Simulation summary

| compound | space group | case | experiment | method | remark | result |
|---|---|---|---|---|---|---|
| Cs2HfWCl6 | P-3m1 | - | - | PBE | - | energy of formation -1.30 eV per atom |
| ordered Ba0.5Sr0.5TiO3 | Fm-3m | (001) biaxial strain, ε = +1.5% | Ba0.5Sr0.5TiO3 (alloy, Pm-3m): smallest direct gap 3.96 eV (film, optical transmittance) | PBE | - | theoretical smallest direct gap 1.708 eV |
| stannite Cu2MnSnS4 | - | (100) biaxial strain, ε = -1.5% | - | PBE | - | volume 20.5 Å³ per atom |
| Cs2MnCoF6 | P4/mmm | - | - | PBE+U | - | theoretical gap between filled and empty bands at the mesh's k-points, which can be wider than the band gap (0 if under 0.1 eV) 2.44 eV |
| ordered AlP0.5Sb0.5 | R3m | (0001) biaxial strain, ε = +1% | - | PBE | without LO-TO splitting | top optical phonon 402 cm⁻¹ |
| LaScGaN3 | I4mm | - | - | PBE | - | theoretical band gap 0.17 eV |
| ordered W0.5Mo0.5Te2 | Pmmn | - | - | rVV10 | - | volume 26.6 Å³ per atom |
| Sn2GePb | Pm | - | - | PBEsol | - | volume 33.3 Å³ per atom |
| InScO3 | R-3 | - | - | PBEsol | doubtful | hole mass (harmonic mean over directions) 1.776 m_e |
| Li2CoCl4 | Cmmm | +1.5% uniaxial deformation along [010] | - | PBEsol | - | longest distance from Co to its first shell of neighbours 2.424 Å; mean transverse strain -1.504 % |
| ZrHfN2 | P4/mmm | - | - | r2SCAN | - | density of states within about 0.2 eV of the Fermi level 0.299 states/eV per atom; mean Fermi velocity 10.42 10⁵ m/s |
| Fe2Co3Ag3 | P4mm | lattice parameters set to Fe2Co3Cu3 values | - | r2SCAN | - | density of states within about 0.2 eV of the Fermi level 0.631 states/eV per atom; spin polarisation near the Fermi level -59.81 %; largest spin moment on one atom 2.922 μB |